Computed values

GGA-PBEsol run on orthorhombic potassium manganese hydride KMn2H7 [Cmmm, #65] finished: heat of formation = -0.02 eV per atom
GGA-PBEsol run on Cs2LiCrH6 [P-3m1] finished: heat of formation = -0.24 eV per atom
r²SCAN run on trigonal Co-Ag-Au-In compound CoAg3Au3In5 [P3m1, #156] (remark: doubtful: the run may have ended in a false, metastable or unconverged electronic or spin state) finished: heat of formation = 0.04 eV per atom
BEEF-vdW run on orthorhombic Rh-Pt compound Rh5Pt [Cmmm, #65] finished: heat of formation = -0.01 eV per atom
r²SCAN run on tetragonal Pt-Ni-Ga compound Pt2NiGa [P4/mmm, #123] finished: heat of formation = -0.47 eV per atom
HSE run on monoclinic strontium gallium telluride Sr2GaTe4 [P21/m, #11] (remark: doubtful: it includes the strain energy of another functional's geometry) finished: heat of formation = -1.21 eV per atom
r²SCAN run on orthorhombic palladium copper antimonide Pd2CuSb [Immm, #71] finished: heat of formation = -0.29 eV per atom
MACE-MPA-0 (machine-learned potential) run on rhombohedral lead tin cadmium telluride Pb2SnCd2Te5 [R3m, #160] finished: heat of formation = -0.36 eV per atom
SCAN run on cubic K2SnBr6 [Fm-3m] (remark: doubtful: it includes the strain energy of another functional's geometry) finished: heat of formation = -1.45 eV per atom [lab value: K2SnBr6 (P21/c): formation enthalpy = -1214 kJ/mol (at 298 K, by solution calorimetry)]
HSE run on orthorhombic Cd5MgSTe5 [Pmm2, #25] finished: heat of formation = -0.67 eV per atom
r²SCAN run on tetragonal Co-Pt-Cu compound Co3Pt4Cu [P4/mmm, #123] finished: heat of formation = -0.17 eV per atom
r²SCAN run on trigonal Cu-Rh compound Cu5Rh7 [P3m1, #156] finished: heat of formation = 0.07 eV per atom
GGA-PBEsol run on tetragonal manganese boride MnB [I41/amd, #141] finished: heat of formation = -0.54 eV per atom [lab value: MnB (Pnma): formation enthalpy = -75.3 kJ/mol, or -0.39 eV/atom (298 K)]
PET-OMAD-S (machine-learned potential) run on tetragonal lithium thallium chloride Li2TlCl5 [I4mm, #107] finished: heat of formation = -1.20 eV per atom
GGA-PBEsol run on rhombohedral Dy-Pd-Cu-Au compound DyPdCu3Au [R3m, #160] finished: heat of formation = -0.39 eV per atom
PET-OMat-S (machine-learned potential) run on tetragonal potassium nickel sulfide KNi2S2 [I4/mmm, #139] finished: heat of formation = -0.59 eV per atom
GGA-PBEsol run on monoclinic Si4CSn3 [Cm, #8] finished: heat of formation = 0.35 eV per atom
SCAN run on tetragonal Zr-V-Au compound Zr2VAu [P4/mmm, #123] (remark: doubtful: it includes the strain energy of another functional's geometry) finished: heat of formation = -0.33 eV per atom
r2SCAN+D3(BJ)-ATM run on monoclinic C10Cl8 [P21/c, #14] finished: heat of formation = -0.09 eV per atom
MS2 run on monoclinic lead hafnium zirconium sulfide Pb4HfZr3S12 [Pm, #6] (remark: doubtful: it includes the strain energy of another functional's geometry) finished: heat of formation = -1.21 eV per atom
SCAN+rVV10 run on monoclinic Ta-W-Co compound TaWCo2 [P21/m, #11] (remark: doubtful: it includes the strain energy of another functional's geometry) finished: heat of formation = 0.05 eV per atom
r²SCAN run on monoclinic Ba-Zn-Ag-Al compound Ba4ZnAg2Al [C2, #5] finished: heat of formation = -0.21 eV per atom
MACE-MPA-0 (machine-learned potential) run on orthorhombic hafnium niobium tungsten silicide HfNbW2Si2 [Amm2, #38] finished: heat of formation = -0.16 eV per atom
GGA-PBEsol run on trigonal francium copper sulfide FrCu3S2 [P-3m1, #164] finished: heat of formation = -0.48 eV per atom